Computed values

BAl4As4Sb (Imm2); r2SCAN; bulk modulus: 77 GPa
CdMg2S3 (I-4m2); PBEsol; bulk modulus: 59 GPa
ScCu2Ga3 (P6/mmm); PBEsol; bulk modulus: 110 GPa
Pt8Co2ZnHg (I4/mmm); MACE-MPA-0 (machine-learned potential); bulk modulus: 214 GPa
Sr2TlIO6 (R3); MACE-MPA-0 (machine-learned potential); bulk modulus: 70 GPa
Sc2GaAlN4 (C2/m); PBEsol; bulk modulus: 226 GPa
Ti2TaAl9 (Fmmm); PET-OMat-S (machine-learned potential); bulk modulus: 113 GPa
Cu2CdSiS4 (I-42m); PBEsol; bulk modulus: 86 GPa
silver metaborate (Cc); MACE-MPA-0 (machine-learned potential) (remark: doubtful: it relaxed to a cell whose proportions differ from the given one's by over 8%); bulk modulus: 27 GPa
BaLaPd2Sb2 (P-3m1); r2SCAN; bulk modulus: 68 GPa
LuOsSi3 (I4mm); HSE06; bulk modulus: 141 GPa
MgRhZn (P-62m); PET-MAD-S 1.6 (machine-learned potential); bulk modulus: 105 GPa
GaGe2P (I-42d); PBEsol; bulk modulus: 69 GPa
TiCo3Ga4 (P4/mmm); MACE-MPA-0 (machine-learned potential); bulk modulus: 155 GPa
xenotime-type lutetium(III) phosphate; PBEsol; bulk modulus: 157 GPa; vs measured: bulk modulus 169.3 GPa (Hill average of elastic constants measured by Brillouin scattering)
YSc2AlO6 (R3); PBEsol; bulk modulus: 147 GPa